DFT results

compound & symmetry & system & theory & remark & calculated direct gap E$_g$,dir [eV] & observed \\
\hline
cubic SrTiO$_3$ & Pm-3m, #221 & at 2 GPa & PBE0 & - & 4.449 & SrTiO3 (cubic perovskite, Pm-3m) at ambient pressure: smallest direct gap 3.75 eV (Γ-Γ) \\
Na2Si2O5 & I41/a & - & DFT-PBE & - & 4.174 & - \\
YScIn2N4 & Pm & -1.5% biaxial strain in the (001) plane & DFT-PBEsol & - & 1.149 & - \\
Mo2 Si6 W1 & C222, #21 & -3% [010] uniaxial strain & hybrid DFT (HSE06) & - & 1.054 & - \\
As4 Ca4 Ga1 Li1 & Cm, #8 & +1.6% [001] uniaxial strain & HSE06@PBE & - & 0.814 & - \\
Li2 Mo1 O6 Zr1 & R3, #146 & applied [11-20]–[0001] shear of +4.5% & DFT-PBE & - & 2.697 & - \\
Mg6SiSnGe & Imm2 & +2.4% biaxial strain in the (010) plane & HSEsol & doubtful: the step to a band edge, which was taken from another method's bands, may not hold here & 0.523 & - \\
CdPbSSe & R3m & - & PBE0@PBE & - & 1.917 & - \\
α-Si$_3$N$_4$ & - & under biaxial strain of +1% in the (0001) plane, other dimensions fixed & PBE+D3(BJ) & - & 4.620 & unstrained Si3N4 (P31c): optical gap 5.6 eV (powder, diffuse reflectance edge) \\
ordered Ge$_{0.5}$Si$_{2.5}$N$_4$ & Pm, #6 & applied [001]–[010] shear of +1.12% & GFN1-xTB (tight binding) & - & 4.122 & - \\
ordered Mg$_{0.25}$Cd$_{0.375}$Zn$_{0.375}$O & P3m1, #156 & +2.4% [0001] uniaxial strain & PBE0@PBE & - & 2.354 & - \\
ordered Ba$_{0.5}$Sr$_{0.5}$ZrO$_3$ & P4/mmm, #123 & applied [100]–[001] shear of +5.4% & HSE06@PBE & - & 4.944 & - \\